Simulation summary

## Fe2Ni [P-3m1], biaxial ε_∥ = -2%, (11-20) plane
PBEsol results
out-of-plane strain ε_⊥ for the (11-20) orientation: 1.173 %

## Ca3Ag4In2 [C2/m]
r²SCAN results
volume per atom: 25 Å³ per atom

## Ba2CdS3 [Pnma]
GLLB-SC results
computed minimum direct energy gap: 3.871 eV

## BaPd2Ga [R-3m], -1.5% biaxial strain in (0001), no Poisson relaxation
LDA results
density of states within about 0.2 eV of the Fermi energy: 0.459 states/eV per atom
mean carrier speed at the Fermi energy: 5.185 10⁵ m/s

## MgCdH4F8 [F222]
HSE06 results
mass density: 3.666 g cm⁻³
⟨d_NN⟩: 1.289 angstrom
cell parameter a: 5.415 angstrom
cell parameter along the b axis: 9.580 angstrom
c-axis lattice parameter: 10.22 angstrom
average of the 8 shortest interatomic distances from the Mg site: 2.166 angstrom

## monoclinic wolframite-type copper(II) tungstate
HSE06 results
remark: not the ground state
volume per atom: 11 Å³ per atom
experimental value: CuWO4 (P-1): volume 11.02 Å³/atom (diffraction)

## AgInTeSe [Pc], ordered P1 structure with 50% unlike-atom pairs
MACE-MPA-0 (machine-learned potential) results
B_0: 37 GPa

## Mg2Zn3S2Se3 [Imm2]
r²SCAN results
volume per atom: 23 Å³ per atom

## CaZnSe2 [I-42d]
r²SCAN results
volume per atom: 26 Å³ per atom

## ZrTaSnS6 [Cm], biaxial ε_∥ = -0.5%, (001) plane
r2SCAN+D3(BJ) results
longest Sn–neighbour distance in the first coordination sphere: 2.639 angstrom
out-of-plane strain ε_⊥ for the (001) orientation: 0.348 %

## Zr5In2Ge [I4/mmm]
TM results
remark: doubtful: it includes the strain energy of another functional's geometry
formation energy from the elements: -0.4 eV atom⁻¹

## Cu3TaS3Te [R3m], [1-100] axis strained uniaxially by -1%
HSE06 results
volume per atom: 23 Å³ per atom

## Ta3VC4 [Pm-3m], [001] axis strained uniaxially by +0.8%
r²SCAN results
density of states within about 0.2 eV of the Fermi energy: 0.440 states/eV per atom
strain energy per atom: 1.033 meV/atom
stress along the uniaxial loading direction (positive for tension): 4.165 GPa

## Co2Ag [I4/mmm]
vdW-DF-cx results
lowest ω_opt(Γ) (< 0 if imaginary): 127.8 cm^-1

## C3H5P3O8 [Cmc2_1]
rVV10 results
mass density: 2.244 g cm⁻³
⟨d_NN⟩: 1.330 angstrom
cell parameter a: 16.63 angstrom
cell parameter along the b axis: 9.040 angstrom
c-axis lattice parameter: 5.157 angstrom
average of the 2 shortest interatomic distances from the P site: 1.511 angstrom

## BaMnSb2O8 [C2/m], spins up-up-down
LDA results
computed band-gap energy: 0.5 eV

## MgLa2GeO6 [R-3], -3% biaxial strain in (0001), no Poisson relaxation
PBEsol results
mean biaxial stress (tension positive): -13.82 GPa

## MgRuGa [Cmcm]
PBEsol results
density of states within about 0.2 eV of the Fermi energy: 0.464 states/eV per atom

## Gd2RuIn [P6_3cm]
PBE+U results
formation energy from the elements: -0.3 eV atom⁻¹

## FeIr2 [P-3m1], 120° spiral spin structure
AM05 results
magnetic moment per atom: 0.0 μB per atom

## ZnPd2In [P4/mmm]
PET-OMat-S (machine-learned potential) results
B_0: 123 GPa

## BaCo3Ni2 [P6/mmm], fixed BaRh3Ni2 cell
PBEsol results
computed band-gap energy: 0.0 eV

## Ga4Al3In3P4Sb6 [Cm], pressurized to 1.5 GPa
PBEsol results
computed band-gap energy: 0.0 eV

## IrTaO4 [P2/c]
r²SCAN results
effective mass of electrons: 0.67 m0